With SevenNet-0 (machine-learned potential), we obtain for hexagonal Ta3Co3Ge2Si in P-6 (remark: without LO-TO splitting) a highest zone-center phonon of 336 cm⁻¹.
Calculations on CuAu-ordered InGaSb2 with PBE (remark: without LO-TO splitting) yield a highest zone-center phonon of 195 cm⁻¹.
Calculations on 3R-MoSe2 (-1.5% isotropic strain within the (0001) plane) with GFN1-xTB (tight binding) (remark: doubtful: it relaxed to a cell whose proportions differ from the given one's by over 8%; without LO-TO splitting) yield a highest zone-center phonon of 295 cm⁻¹. In the lab, MoSe2 (monolayer, P63/mmc) shows a highest zone-centre phonon of 355.1 cm⁻¹ (monolayer, 4 K, near-resonant Raman).
With rev-vdW-DF2, we obtain for pyrite-type RuS2 (under 9 GPa) (remark: without LO-TO splitting) a highest zone-center phonon of 453 cm⁻¹.
Calculations on tetragonal In2GaAs3 in I-4m2 (+2.4% (001) biaxial strain, out-of-plane dimension fixed) with PET-OMat-S (machine-learned potential) (remark: without LO-TO splitting) yield a highest zone-center phonon of 216 cm⁻¹.
Calculations on cubic NbPtSi in F-43m with PBE (remark: without LO-TO splitting) yield a highest zone-center phonon of 237 cm⁻¹.
Calculations on Cr3Si in Fm-3m with SevenNet-l3i5 (machine-learned potential) (remark: without LO-TO splitting) yield a highest zone-center phonon of 344 cm⁻¹.
With PET-OMAD-S (machine-learned potential), we obtain for ScH2Cl in P6/mmm (remark: without LO-TO splitting) a highest zone-center phonon of 1346 cm⁻¹.
With PBE, we obtain for trigonal TaVN2 in P-3m1 (remark: without LO-TO splitting) a highest zone-center phonon of 555 cm⁻¹.
With MACE-MPA-0 (machine-learned potential), we obtain for perovskite LaScO3 (ε = +4.5% along [100], all other strain components zero) (remark: without LO-TO splitting) a highest zone-center phonon of 580 cm⁻¹.
With PET-OMat-S+D3(BJ) (machine-learned potential), we obtain for monoclinic SnPtS2Se2 in Pm (remark: without LO-TO splitting) a highest zone-center phonon of 310 cm⁻¹.
With PBEsol, we obtain for antifluorite K2PtCl6 in Fm-3m (remark: without LO-TO splitting) a highest zone-center phonon of 345 cm⁻¹. As measured, K2PtCl6 (Fm-3m) has a highest zone-centre phonon of 346 cm⁻¹ (cubic, powder, Raman and INS).
Calculations on Cd4S3Te in P3m1 (-2.4% biaxial strain in the (0001) plane) with PET-MAD-S 1.6 (machine-learned potential) (remark: without LO-TO splitting) yield a highest zone-center phonon of 301 cm⁻¹.
With PBE, we obtain for a free-standing 2D crystal of SnSe2 (remark: without LO-TO splitting) a highest zone-center phonon of 230 cm⁻¹.
With PBE+D3(BJ), we obtain for portlandite CaH2O2 (+1.5% isotropic strain within the (0001) plane) (remark: without LO-TO splitting) a highest zone-center phonon of 3717 cm⁻¹. When unstrained CaH2O2 (portlandite, P-3m1) is measured, the highest zone-centre phonon is 3637 cm⁻¹ (powder, FTIR).
With PET-OMat-S (machine-learned potential), we obtain for trigonal Ga3Al3As5Sb in P3m1 (+1% isotropic strain within the (0001) plane) (remark: without LO-TO splitting) a highest zone-center phonon of 359 cm⁻¹.
Calculations on hexagonal ZnTe in P63mc with PBE+D3 (remark: without LO-TO splitting) yield a highest zone-center phonon of 210 cm⁻¹. Experimentally, ZnTe (F-43m) has a highest zone-centre phonon of 176.8 cm⁻¹ (inelastic neutron scattering at room temperature).
Calculations on hexagonal SiO2 in P6322 (under 4 GPa) with Tersoff (force field) (remark: without LO-TO splitting) yield a highest zone-center phonon of 1291 cm⁻¹. Experimentally, SiO2 (rutile (stishovite), P42/mnm) at ambient pressure has a highest zone-centre phonon of 967 cm⁻¹ (Raman scattering).
Calculations on CdMnSe2 in P3m1 with PBE (remark: not the ground state; without LO-TO splitting) yield a highest zone-center phonon of 200 cm⁻¹.
Calculations on orthorhombic BaMgHfZrO6 in Pmmm with MACE-MPA-0 (machine-learned potential) (remark: without LO-TO splitting) yield a highest zone-center phonon of 791 cm⁻¹.
With PBEsol, we obtain for orthorhombic AlW2 in Fmmm (remark: without LO-TO splitting) a highest zone-center phonon of 357 cm⁻¹.
With PET-OMAD-S (machine-learned potential), we obtain for cubic ZrN (+3% isotropic strain within the (001) plane) (remark: without LO-TO splitting) a highest zone-center phonon of 513 cm⁻¹.
Calculations on trigonal Ba3ZrHf2O9 in P-3m1 with SevenNet-0+D3(BJ) (machine-learned potential) (remark: without LO-TO splitting) yield a highest zone-center phonon of 778 cm⁻¹.
With PBE+D3(BJ), we obtain for B3 AlP (remark: without LO-TO splitting) a highest zone-center phonon of 443 cm⁻¹. Experimentally, it has a zone-centre TO phonon of 439.4 cm⁻¹ (zincblende, single crystal).
With PBE, we obtain for tetragonal CdGeP2 in P-4m2 (under 2 GPa) (remark: without LO-TO splitting) a highest zone-center phonon of 361 cm⁻¹.
Calculations on w-BN in P63mc (-1% biaxial strain in the (10-10) plane) with PBE (remark: without LO-TO splitting) yield a highest zone-center phonon of 1124 cm⁻¹. As measured, unstrained BN (hexagonal, AA' stacking, P63/mmc) has a highest zone-centre phonon of 1367 cm⁻¹ (infrared spectroscopy).
With PBEsol, we obtain for InGa2N3 in I-4m2 (-1% biaxial strain in the (001) plane) (remark: without LO-TO splitting) a highest zone-center phonon of 656 cm⁻¹.
Calculations on hexagonal AuAgCo2In2 in P-6m2 with PET-OMat-S (machine-learned potential) (remark: not the ground state; without LO-TO splitting) yield a highest zone-center phonon of 187 cm⁻¹.
With PBEsol, we obtain for antifluorite Mg2Sn in Fm-3m (remark: without LO-TO splitting) a highest zone-center phonon of 212 cm⁻¹. As measured, it has a highest zone-centre phonon of 221 cm⁻¹ (antifluorite, ceramic, 300 K, Raman spectroscopy).
Calculations on Al4P2NSb in Pmm2 with PET-OMAD-S (machine-learned potential) (remark: without LO-TO splitting) yield a highest zone-center phonon of 615 cm⁻¹.
With PBEsol, we obtain for B2 RuAl in Pm-3m (-1.6% uniaxial strain along [001]) (remark: without LO-TO splitting) a highest zone-center phonon of 328 cm⁻¹.
Calculations on trigonal SnGeSi4 in P3m1 (-1.5% [1-100] uniaxial strain) with MACE-MPA-0 (machine-learned potential) (remark: without LO-TO splitting) yield a highest zone-center phonon of 401 cm⁻¹.